* Ti2IrPdSi4 (#6), neutral Si self-interstitial (Si_i), 32-atom supercell: r2SCAN largest shift of a host atom 1.227 Å
* ordered SnGe0.5Si0.5CN4 (#6): PBE0@PBE calculated band gap 2.8 eV
* Li3AgCl3Br (I4mm), (100) surface, 12.9 Å film: HSE03 calculated band gap 3.8 eV
* ordered Sc0.5In0.5N(110) surface (#123), 4.5 Å thin film: PBE ionization energy 3.6 eV
* Ni3Te2(010) surface (#11), 11.5 Å thin film: r2SCAN work function 4.7 eV
* tetragonal SrRuO3 (#140): PBE formation energy -1.8 eV per atom
* VNbS4(010) surface (#65), 16.6 Å thin film: RPBE calculated band gap 0.0 eV
* KBiS2 (R-3m), (11-20) surface, 6.1 Å film: PBEsol calculated band gap 0.8 eV; vs experiment: bulk KBiS2 (R-3m): band gap 1.55 eV (powder, diffuse reflectance)
* tetragonal MoSi2: LDA (VWN) density of states within about 0.2 eV of the Fermi level 0.088 states/eV per atom
* Cu2Sb-type MnAlGe(100) surface (#129), 9.6 Å thin film: r2SCAN work function 4.7 eV
* β-AgBiSe2: PBEsol calculated gap between filled and empty levels 0.085 eV
* PtS2 (#164), nanosheet, number of layers: 1: HSE06 electron affinity 4.4 eV
* corundum-type In2O3, neutral H interstitial defect (H_i), 40-atom supercell: r2SCAN largest shift of a host atom 0.289 Å
* 2H-NbS2, nanosheet, 4L: r2SCAN+D3(BJ) work function 6.3 eV
* SrZn2AsSb(11-20) surface (#156), 4.3 Å thin film: r2SCAN calculated band gap 1.7 eV
* SrPbCl4, slab cut parallel to the (11-20) plane, approximately 8 Å thick, {110} in cubic notation, with calcium replacing the outermost lead: LDA ionization energy 6.1 eV
* CsAlO2 (#141), Hg atom occupying an Al lattice site (HgAl), biaxial ε_∥ = -1% on (001), doping level 1/8: PBE (remark: doubtful: it includes the strain energy of another functional's geometry) substitution energy 9.3 eV
* In2AlSb3 (I-4m2): PET-OMat-S (machine-learned potential) volume 34 Å³ per atom
* 6H-SiC (#186), neutral C on the Si site (CSi) (site 3 of 3), 48-atom supercell: PBEsol calculated widest gap near the Fermi level 1.833 eV, calculated gap between filled and empty levels 1.833 eV; vs experiment: undoped SiC (6H, P63mc): band gap 3.0 eV (indirect)
* B3 AlP(110) surface, 5.8 Å thin film: r2SCAN surface energy 1.1 J/m²
* trigonal Te(10-11) surface (#152), 5.3 Å thin film: HSE06 work function 5.4 eV; vs experiment: Te (P3121): work function 4.95 eV
* Nb2AlC MAX phase, neutral vacancy on the Nb sublattice (VNb), 32-atom supercell, elemental reference states: PET-OMat-S (machine-learned potential) formation energy 3.9 eV
* In5AlP6 (#6), Cd atom occupying an In lattice site (CdIn) (site 2 of 5), sublattice concentration 1/10: MACE-MPA-0+D3(BJ) (machine-learned potential) substitution energy 0.4 eV
* 1T-SnSe2 (P-3m1), sheet, 5 layers: PBE+D3(BJ) electron affinity 5.3 eV; vs experiment: SnSe2 (P-3m1): electron affinity 5.18 eV (n-type)